Simulation summary

Formula  Symmetry  lab value  Theory  Cell volume per atom [Å³/atom]
cubic Ca₆ZrS₈  Fm3̄m  -  r2SCAN meta-GGA  24.1
monoclinic ScWN₃  P2₁/m  -  r2SCAN meta-GGA  13.9
orthorhombic La₃TiO₆  Cmc2₁  -  r2SCAN+U  16.1
rucklidgeite (PbBi₂Te₄)  R3̄m  -  r2SCAN+rVV10  34.6
monoclinic CuMgP₄O₁₂  C2/c  -  r2SCAN meta-GGA  11.6
rhombohedral Ba₂BiNbO₆  R3̄  -  r2SCAN meta-GGA  15.8
Sr3RuO6  P1  -  r2SCAN meta-GGA  14.0
tetragonal VO(PO₄)  P4/n  VO(PO4) (Pnma): volume 11.87 Å³/atom (diffraction)  r2SCAN+rVV10  10.9
cryolite-type Na₃ScCl₆  -  -  r2SCAN meta-GGA  23.5
tetragonal ThPS  P4/nmm  -  r2SCAN meta-GGA  21.6
Ag3NbTe4  P-43m  -  r2SCAN+rVV10  31.8
cubic (NH₄)₂NaAlF₆  Fm3̄m  volume 8.07 Å³/atom (295 K, diffraction)  r2SCAN meta-GGA  8.1
orthorhombic VOF  Pmn2₁  -  r2SCAN+U  11.0
orthorhombic BaAuSeF  Cmme  -  r2SCAN meta-GGA  23.6
monoclinic MnCr₂S₄  C2/m  MnCr2S4 (Fd-3m): volume 18.45 Å³/atom (diffraction)  r2SCAN meta-GGA  17.4
itsiite (Ba₂CaSi₄B₂O₁₄)  -  volume 13.43 Å³/atom (diffraction)  r2SCAN meta-GGA  13.4